{"compound": "Hf₂NiSrO₆", "space_group": "Cmcm", "method": "r2SCAN+U", "volume [Å³/atom]": 12.8}
{"compound": "copper pyrovanadate (Cu₂V₂O₇)", "space_group": "Fdd2", "method": "r2SCAN+U", "volume [Å³/atom]": 12.8, "expt.": "volume 12.67 Å³/atom (diffraction)"}
{"compound": "CoMo₃P₄", "space_group": "Pm", "method": "r2SCAN+rVV10", "volume [Å³/atom]": 13.9}
{"compound": "GaCoCr₂", "space_group": "P2/m", "method": "r²SCAN", "volume [Å³/atom]": 12.6}
{"compound": "Zn₃PtPdIrCoCr", "space_group": "P4/nmm", "method": "r²SCAN", "volume [Å³/atom]": 13.7}
{"compound": "Ag₂CaSi", "space_group": "Cmcm", "method": "r²SCAN", "volume [Å³/atom]": 20.1}
{"compound": "Sn₄As₂Se", "space_group": "Cmcm", "method": "r2SCAN+rVV10", "volume [Å³/atom]": 25.6}
{"compound": "Zn₄ScGe₂", "space_group": "Pnma", "method": "r²SCAN", "volume [Å³/atom]": 17.1}
{"compound": "Co₉Ta₂Y", "space_group": "R3̄m", "system": "no spin", "method": "r²SCAN", "volume [Å³/atom]": 12.4}
{"compound": "AlCo₅Si₂", "space_group": "R3̄m", "method": "r²SCAN", "volume [Å³/atom]": 10.7}
{"compound": "ZnSbCl7", "space_group": "P21", "method": "r2SCAN+rVV10", "volume [Å³/atom]": 26.0}
{"compound": "Cu₂Li₂O₃", "space_group": "Cmcm", "method": "r²SCAN", "volume [Å³/atom]": 9.8}
{"compound": "Ir₃Nd₂NaO₁₁", "space_group": "Pn3̄", "method": "r²SCAN", "volume [Å³/atom]": 12.1}
{"compound": "TiFe₂BaO₆", "space_group": "Cm", "method": "r2SCAN+U", "volume [Å³/atom]": 11.9}
{"compound": "Bi₂O₅S", "space_group": "C2/m", "method": "r2SCAN+rVV10", "volume [Å³/atom]": 16.3}
{"compound": "TiGaBa₃N₄", "space_group": "Cmcm", "method": "r²SCAN", "volume [Å³/atom]": 22.4}